Calculated properties

* Pt2Ni3 (#12): PBE computed VBM–CBM gap 0.00 eV
* GeSb2Se2Te2 (R3m), sheet, 2 layers: PBEsol computed VBM–CBM gap 0.00 eV
* WC-type niobium mononitride (#187): WC computed VBM–CBM gap 0.00 eV; vs measured: NbN (δ, cubic, Fm-3m): band gap = 0 eV (a metal, no gap)
* Ta2Nb2As3P (#1): LAK computed VBM–CBM gap 0.00 eV
* Sb2SeTe2 (#160), 2D sheet, number of layers: 3: HSEsol computed VBM–CBM gap 0.23 eV; vs measured: bulk Sb2SeTe2 (alloy, R-3m): band gap = 0.38 eV (4.2 K, infrared transmission)
* CdMgTe2 (#156): HSE06@PBE computed VBM–CBM gap 2.12 eV
* MoReSe4 (#8), 2D sheet, number of layers: 2: PBE computed VBM–CBM gap 0.00 eV
* ZrMoWN3 (Cmc21): rSCAN computed VBM–CBM gap 0.00 eV
* Li3SbO4 (lithium orthoantimonate) (#139), (100) facet, t_film = 10.4 Å: r2SCAN computed VBM–CBM gap 2.42 eV
* AgIn, thin film exposing the (100) face, around 7 Å in thickness, indices relative to the ordered structure's axes, outermost In exchanged for Al: PBEsol computed VBM–CBM gap 0.00 eV
* orthorhombic germanium monoselenide: PBEsol computed VBM–CBM gap 0.57 eV; vs measured: band gap = 1.0 eV (single crystal, optical absorption)
* Al2AsBi (#160), (11-20) facet, t_film = 8.6 Å: HSE06 computed VBM–CBM gap 1.27 eV
* α-quartz silicon dioxide, (0001) facet, t_film = 7.3 Å: PBE0@PBE computed VBM–CBM gap 6.41 eV; vs measured: bulk SiO2 (α-quartz, P3121): band gap = 8.9 eV
* rhombohedral antimony, (0001) facet, t_film = 18.4 Å: PBEsol computed VBM–CBM gap 0.00 eV; vs measured: bulk Sb (amorphous): band gap = 0.1 eV
* alpha-lithia, (110) facet, t_film = 4.9 Å: HSE06@PBE computed VBM–CBM gap 4.42 eV; vs measured: bulk Li2O (Fm-3m): band gap = 8.0 eV (single crystal)
* sphalerite-type cadmium telluride: PW91 computed VBM–CBM gap 0.57 eV; vs measured: band gap = 1.45 eV (cubic)
* Ga4Al2As5P (#1): HSE06@PBE computed VBM–CBM gap 1.79 eV
* CdHgZn3S5 (R3m), (11-20) surface, 5.9 Å film: PBEsol computed VBM–CBM gap 1.96 eV
* B1 magnesia, (110) facet, t_film = 8.9 Å: PBEsol computed VBM–CBM gap 2.09 eV; vs measured: bulk MgO (Fm-3m): band gap = 7.6 eV
* In3GaO6 (R3): rSCAN computed VBM–CBM gap 1.71 eV
* MoSTe (#8), 2D sheet, number of layers: 3: HSE06@PBE computed VBM–CBM gap 0.98 eV
* RhPt (#123), (110) facet, t_film = 11.6 Å: RPBE computed VBM–CBM gap 0.00 eV
* Na2CoGaO4 (C2/m): HSE06 computed VBM–CBM gap 4.25 eV
* BiInSe3 (R3m), sheet, 3 layers: r2SCAN+D4 computed VBM–CBM gap 0.64 eV; vs measured: BiInSe3 (alloy, R-3m): band gap = 0.85 eV (film, optical)